DFT results

formula & space group & expt. & method & calculated energy gap [eV] \\
\hline
PbBiO2I & I4mm & PbBiO2I (alloy, I4/mmm): band gap 2.34 eV (optical absorption) & DSH & 2.92 \\